{"formula": "Bi4 O4 Se1 Te1", "sg": "Cmmm, #65", "case": "+2% uniaxial deformation along [010], cell otherwise fixed", "xc": "r2SCAN", "⟨d_NN⟩ [angstrom]": 2.551, "minimum first-shell distance around Te [angstrom]": 3.402, "maximum distance from Te to its first-shell neighbors [angstrom]": 3.948}
{"formula": "WTi2ReS8", "sg": "P-6m2", "xc": "PBE+D3(BJ)", "volume per atom [Å³/atom]": 17.6}
{"formula": "39R-SiC", "case": "under biaxial strain of +4.5% in the (0001) plane", "xc": "Tersoff (force field)", "volume per atom [Å³/atom]": 11.2, "experimental value": "unstrained SiC (P3m1): volume 10.35 Å³/atom (diffraction)"}
{"formula": "Se2 Sn1 Te2 Zr1", "sg": "P2/m, #10", "xc": "PBE+D3(BJ)", "volume per atom [Å³/atom]": 28.4}
{"formula": "perovskite-type RbNbO3", "sg": "Amm2", "case": "+1.2% uniaxial strain along [001]", "xc": "AM05", "computed band gap E_g [eV]": 2.26}
{"formula": "AuAlO2 (gold aluminum oxide)", "sg": "P4/mmm, #123", "xc": "r2SCAN+D3(BJ)", "volume per atom [Å³/atom]": 12.4}
{"formula": "HfZr5N6 (hafnium zirconium nitride)", "sg": "P-6m2, #187", "case": "under biaxial strain of +2.4% in the (10-10) plane", "xc": "r2SCAN", "near-Fermi-level density of states (DOS, window half-width ≈ 0.4 eV) [states/eV per atom]": 0.291, "energy relative to the unstrained structure [meV per atom]": 23.15, "average in-plane normal stress (+ tensile, − compressive) [GPa]": 12.56}
{"formula": "Cd2AlO4 (cadmium aluminum oxide)", "sg": "Fd-3m, #227", "xc": "PET-OMat-S (machine-learned potential)", "G_VRH [GPa]": 31.47, "Young's modulus (Voigt–Reuss–Hill average) [GPa]": 87.35, "Poisson's ratio ν_H in the Hill approximation": 0.388, "longitudinal wave velocity of the polycrystalline aggregate [km s⁻¹]": 5.430, "aggregate shear-wave velocity V_S [km s⁻¹]": 2.325, "elastic Debye temperature θ_D [K]": 333.8}
{"formula": "O4 Si1 Zr1", "sg": "P2, #3", "xc": "HSEsol", "computed band gap E_g [eV]": 6.46, "experimental value": "O4 Si1 Zr1 (body-centred tetragonal, I41/amd): band gap 6.5 eV (approximate)"}
{"formula": "EuBaHfTiO6", "sg": "F-43m", "case": "-3% biaxial strain in the (001) plane, other dimensions held", "xc": "PBE", "⟨d_NN⟩ [angstrom]": 2.120, "minimum first-shell distance around O [angstrom]": 1.922, "maximum distance from O to its first-shell neighbors [angstrom]": 2.073}
{"formula": "VNbCN", "sg": "P4/mmm", "case": "+2.4% biaxial strain in the (001) plane", "xc": "PBE", "near-Fermi-level density of states (DOS, window half-width ≈ 0.2 eV) [states/eV per atom]": 0.648, "avg. Fermi velocity v_F [10⁵ m/s]": 4.841, "energy relative to the unstrained structure [meV per atom]": 24.34, "average in-plane normal stress (+ tensile, − compressive) [GPa]": 15.36}
{"formula": "intermetallic CoAl3", "sg": "Pm-3m, #221", "case": "+3% uniaxial strain parallel to [111]", "xc": "MEAM (force field)", "energy relative to the unstrained structure [meV per atom]": 6.486, "tension-positive uniaxial stress [GPa]": 4.998}
{"formula": "C5 Ge1 Si4", "sg": "R3m, #160", "case": "same cell size and shape as SnSi4C5", "xc": "HSE06", "computed minimum direct band gap [eV]": 4.210}
{"formula": "As1 In2 Sb1", "sg": "P-4m2, #115", "xc": "PBE", "lowest optical phonon frequency at Γ (imaginary shown as negative) [cm-1]": 44.24}
{"formula": "TbAs", "sg": "Fm-3m", "case": "-0.5% uniaxial strain along [110]", "xc": "MACE-MPA-0 (machine-learned potential)", "energy relative to the unstrained structure [meV per atom]": 0.216, "tension-positive uniaxial stress [GPa]": -0.551}
{"formula": "BaMg2P2 (barium magnesium phosphide)", "sg": "P-3m1, #164", "case": "same cell size and shape as BaCd2P2", "xc": "PBEsol", "lowest optical phonon frequency at Γ (imaginary shown as negative) [cm-1]": 107.0}
{"formula": "Zn3InScO6 (zinc indium scandium oxide)", "sg": "R3m, #160", "case": "+2% uniaxial strain parallel to [11-20]", "xc": "r2SCAN", "average Poisson strain [%]": -0.766}
{"formula": "B1 In1 P2", "sg": "P3m1, #156", "xc": "PBE", "near-Fermi-level density of states (DOS, window half-width ≈ 0.2 eV) [states/eV per atom]": 0.096}
{"formula": "W2S3Se", "sg": "P-6m2", "xc": "HSE06@PBE", "computed band gap E_g [eV]": 0.98}
{"formula": "FeNiF4 (iron nickel fluoride)", "sg": "Cmmm, #65", "xc": "LAK", "remark": "doubtful: it includes the strain energy of another functional's geometry", "formation energy per atom [eV per atom]": -2.57}
{"formula": "ZrSnO4 (zirconium tin oxide)", "sg": "C2, #5", "case": "under biaxial strain of +0.5% in the (001) plane", "xc": "PBEsol", "volume per atom [Å³/atom]": 25.4}
{"formula": "Ge2 Pb1 Si1", "sg": "Pmm2, #25", "xc": "AM05", "remark": "doubtful", "near-Fermi-level density of states (DOS, window half-width ≈ 0.2 eV) [states/eV per atom]": 0.073}
{"formula": "Sr2IrO4 (strontium iridium oxide)", "sg": "I4/mmm, #139", "case": "at 3 GPa", "xc": "PET-MAD-S 1.6 (machine-learned potential)", "volume per atom [Å³/atom]": 13.5, "experimental value": "Sr2IrO4 (I41/acd) at ambient pressure: volume 13.89 Å³/atom (diffraction)"}
{"formula": "Ti3CoPd2Ge3 (titanium cobalt palladium germanide)", "sg": "Amm2, #38", "xc": "PBE", "near-Fermi-level density of states (DOS, window half-width ≈ 0.2 eV) [states/eV per atom]": 0.774}